{"compound": "FeCo₇", "space_group": "Fm3̄m", "system": "-1% biaxial strain parallel to (001)", "method": "PBEsol", "V/N [Å3/atom]": 10.4}
{"compound": "HfZr₅C₆", "space_group": "C2/m", "system": "+2.25% biaxial strain parallel to (100)", "method": "PET-OMAD-S (machine-learned potential)", "V/N [Å3/atom]": 13.0}
{"compound": "YTe", "space_group": "P6̄m2", "method": "OFR2", "V/N [Å3/atom]": 28.6, "measured": "YTe (Fm-3m): volume 28.57 Å³/atom (diffraction)"}
{"compound": "Ti₂Ir₂CoCuAl₂", "space_group": "P4̄m2", "system": "parallel spins", "method": "r2SCAN", "V/N [Å3/atom]": 13.7}
{"compound": "ordered Ta₃W₀.₅Mo₀.₅", "space_group": "I4/mmm", "system": "+1% biaxial strain parallel to (110)", "method": "r2SCAN", "V/N [Å3/atom]": 17.6}
{"compound": "RhCuAl₂", "space_group": "P4/mmm", "method": "PET-OMat-S (machine-learned potential)", "V/N [Å3/atom]": 13.4}
{"compound": "Ga₇As₆Sb", "space_group": "R3m", "system": "+2% biaxial strain parallel to (0001)", "method": "BEEF-vdW", "V/N [Å3/atom]": 25.9}
{"compound": "C₁₀H₆Br₂AgCl₄N₂", "space_group": "P1̄", "system": "pressure: 1 GPa", "method": "HSE06+D3(BJ)", "remark": "doubtful: the cell isn't fully relaxed", "V/N [Å3/atom]": 14.2}
{"compound": "Hf₅WZn₂", "space_group": "I4/mmm", "method": "r2SCAN+SOC", "V/N [Å3/atom]": 19.1}
{"compound": "Al3Mo2Cu", "space_group": "P4/mmm", "system": "-1% biaxial strain in the (001) plane", "method": "r2SCAN", "V/N [Å3/atom]": 14.6}
{"compound": "Mg2SnSe4", "space_group": "Cmc21", "method": "LDA", "V/N [Å3/atom]": 23.1}
{"compound": "Mg4Zn3CdSe8", "space_group": "C2", "system": "+4.5% uniaxial strain along [001]", "method": "MACE-MPA-0 (machine-learned potential)", "V/N [Å3/atom]": 26.6}
{"compound": "GdCoAl4", "space_group": "Cmcm", "method": "PET-OMat-S (machine-learned potential)", "V/N [Å3/atom]": 17.4}
{"compound": "Na₂LiTiCl₆", "space_group": "P3̄m1", "method": "HSE06", "V/N [Å3/atom]": 26.8}
{"compound": "CaO₆Br₂", "space_group": "C2/c", "method": "TM", "V/N [Å3/atom]": 14.7}
{"compound": "RuAgF₆", "space_group": "P3̄1c", "method": "SevenNet-0 (machine-learned potential)", "V/N [Å3/atom]": 15.7}